ordered La2Cu4GeSb0.5P2.5 in Fmm2 was studied in DFT-HSE06, where its computed energy gap equals 0.00 eV.

Within DFT-r2SCAN, Bi substituting for Ge in PtSnGe in F-43m (1 out of 8) is found to have a density of states within about 0.4 eV of the Fermi energy of 0.405 states/eV per atom.

Within HSE12s, a neutral Sr vacancy (site 1 of 3) in Sr9CaSi6 in C2/m (32-atom cell) is found to have a density of states within about 0.4 eV of the Fermi energy of 0.533 states/eV per atom.

Within AM05, a neutral missing W atom in WTa2N3 in P-6m2 (24-site supercell) is found to have a density of states within about 0.4 eV of the Fermi energy of 0.278 states/eV per atom.

Within DFT-HSE06, a neutral missing Ti atom (site 3 of 3) in ordered Hf0.5Ti2.5N2 in P-1 (30-site supercell, all Δμ = 0 relative to the elemental phases) (remark: doubtful: it includes the strain energy of another functional's geometry) is found to have a formation enthalpy of 3.24 eV.

a (010)-oriented AgSbS2 surface in P2/c (11.4 Å thick layer) was studied in DFT-HSE06, where its surface energy equals 0.12 J/m².

Mo3VTe8 in Pmm2 was studied in DFT (LDA), where its density of states within about 0.4 eV of the Fermi energy equals 0.443 states/eV per atom and its maximum local spin moment equals 0.000 μ_B.

Within HSEsol, MoVNb2 in F-43m is found to have a density of states within about 0.2 eV of the Fermi energy of 0.978 states/eV per atom and an average electron speed at the Fermi level of 5.804 10⁵ m/s.

TaTiCN in R3m was studied in DFT-HSE06, where its density of states within about 0.2 eV of the Fermi energy equals 0.274 states/eV per atom and its average electron speed at the Fermi level equals 7.931 10⁵ m/s.

A neutral missing Fe atom in Co3Fe2 in I4/mmm (25-site supercell) was studied in HISS, where its density of states within about 0.4 eV of the Fermi energy equals 0.176 states/eV per atom, its spin polarization near the Fermi level equals 12.75 %, its net spin magnetisation per cell equals 54.16 μ_B and its maximum local spin moment equals 3.288 μ_B.

The (001) surface of MnAlSi in P4/nmm (5.7 Å film) was studied in DFT (LDA) (remark: doubtful), where its magnetization M equals 0.52 Bohr magnetons per atom.

Within SevenNet-0 (machine-learned potential), PtCo5Mn6 in Immm is found to have a volume of 12.9 Å³ per atom.

SrSb2O6 in C2/m was studied in DFT-r2SCAN, where its volume equals 15.0 Å³ per atom. In experiments on SrSb2O6 (P-31m), the volume is 14.35 Å³/atom (294 K, diffraction).

Au substituting for Hg in HgTlAsS3 in Cmce (1 out of 4) was studied in TM (remark: doubtful), where its ΔE_sub equals 1.09 eV.

a (10-10)-oriented AlIrTa surface in P-62m (12.8 Å thick layer) was studied in DFT-PBEsol, where its density of states within about 0.2 eV of the Fermi energy equals 0.669 states/eV per atom.

The (100) surface of Pd7InSb2 in I4/mmm (8.0 Å film) was studied in DFT-HSE06, where its computed energy gap equals 0.00 eV.

A neutral F self-interstitial in CuSiF6 in P-1 (32-site supercell) was studied in DFT-r2SCAN (remark: doubtful), where its net spin magnetisation per cell equals 5 μ_B.

V5NbC4 in P4/m was studied in LAK, where its computed energy gap equals 0.00 eV.

Al3Ni2V in P4/mmm was studied in DFT-PBEsol (remark: without LO-TO splitting), where its highest Γ-point phonon frequency equals 359 1/cm.

Ge substituting for Sn (site 3 of 3) in BiSn5Mg6 in C2/m (1 out of 10) was studied in DFT-r2SCAN, where its ΔE_sub equals 0.21 eV.

Within DFT-HSE06, a (001)-oriented NiLaGe2 surface in Pnma (5.2 Å thick layer) (remark: doubtful: it includes the strain energy of another functional's geometry) is found to have a surface energy of 1.20 J/m².

The (110) surface of Ni3AgAl4 in P4/mmm (10.2 Å film) was studied in r2SCAN+rVV10, where its density of states within about 0.2 eV of the Fermi energy equals 0.375 states/eV per atom.

ordered CsAl0.5Ga0.5H2 in Pm was studied in DFT-HSE06, where its volume equals 23.4 Å³ per atom.

a (010)-oriented Zn8Pt2Mn surface in Immm (3.5 Å thick layer) was studied in DFT-PBEsol (remark: not the ground state), where its surface energy equals 1.13 J/m².